Simulation summary

Compound & Space group & System & Functional & Remark & Result & expt. \\
\hline
Cd6S5Se & P3m1 & - & PW91 & - & hole mass (harmonic mean over directions) 0.398 m_e & - \\
trigonal ZnCdMg$_{2}$Te$_{4}$ & P3m1 & - & r²SCAN & - & hole mass (harmonic mean over directions) 0.378 m_e & - \\
cubic CSiO$_{4}$ & F$\bar{4}$3m & - & GGA-PBEsol & doubtful & hole mass (harmonic mean over directions) 1.411 m_e & - \\
tetragonal GeSc$_{2}$Se$_{2}$Te$_{2}$ & I$\bar{4}$m2 & (001)-plane biaxial strain: +2%, cell clamped out of plane & GGA-PBEsol & - & hole mass (harmonic mean over directions) 0.291 m_e; energy relative to the unstrained cell 8.659 meV/atom; mean in-plane stress, positive in tension 2.829 GPa & - \\
Ga3AlN4 & P3m1 & -0.5% biaxial strain in the (10-10) plane & BLYP+D3 & - & hole mass (harmonic mean over directions) 0.501 m_e & - \\
orthorhombic CsPbBr3 & Pnma & - & GGA-PBEsol & - & hole mass (harmonic mean over directions) 1.439 m_e & hole mass = 0.26 m_e (angle-resolved photoelectron spectroscopy) \\
YLaGeI$_{2}$ & - & atomically thin sheet, biaxially strained in plane by +1.5% & LDA (VWN) & - & hole mass (harmonic mean over directions) 0.496 m_e & - \\
molybdenum diselenide (MoSe$_{2}$) & - & atomically thin sheet, in-plane uniaxial ε = +2.4%, ⊥ shortest lattice translation, other dimensions kept constant & GGA-PBE & - & hole mass (harmonic mean over directions) 0.616 m_e; energy relative to the unstrained cell 5.998 meV/atom; uniaxial stress, positive in tension 2.362 N/m & - \\
orthorhombic MoW$_{3}$O$_{12}$ & Pmm2 & (100)-plane biaxial strain: +1.5%, cell clamped out of plane & GGA-PBEsol & doubtful & hole mass (harmonic mean over directions) 1.675 m_e & - \\
tetragonal BaO2 & I4/mmm & +2% uniaxial strain along [100] & GLLB-SC & - & hole mass (harmonic mean over directions) 4.365 m_e & - \\
elpasolite InNaCs$_{2}$F$_{6}$ & - & - & GGA-PBE & doubtful & hole mass (harmonic mean over directions) 5.456 m_e & - \\
trigonal Zn$_{3}$Mg$_{3}$SSe$_{5}$ & P3m1 & cell parameters taken from Cd$_{3}$Zn$_{3}$SSe$_{5}$ & GGA-PBE & - & hole mass (harmonic mean over directions) 0.421 m_e & - \\
SiO2 & P6222 & +1.6% biaxial strain in the (10-10) plane & GLLB-SC & doubtful & hole mass (harmonic mean over directions) 4.037 m_e & - \\
rhombohedral Y$_{2}$OSeTe & R3m & - & PBE+D3(BJ) & - & hole mass (harmonic mean over directions) 0.294 m_e & - \\
orthorhombic magnesium chromate (MgCrO$_{4}$) & Cmcm & uniaxially strained by +2% along [001], zero transverse strain & GGA-PBEsol & - & hole mass (harmonic mean over directions) 2.091 m_e; energy relative to the unstrained cell 1.052 meV/atom; uniaxial stress, positive in tension 1.821 GPa & - \\
cubic SnTiSr$_{2}$O$_{6}$ & Fm$\bar{3}$m & (001) plane strained biaxially by +2% & GGA-PBEsol & doubtful & hole mass (harmonic mean over directions) 1.131 m_e & - \\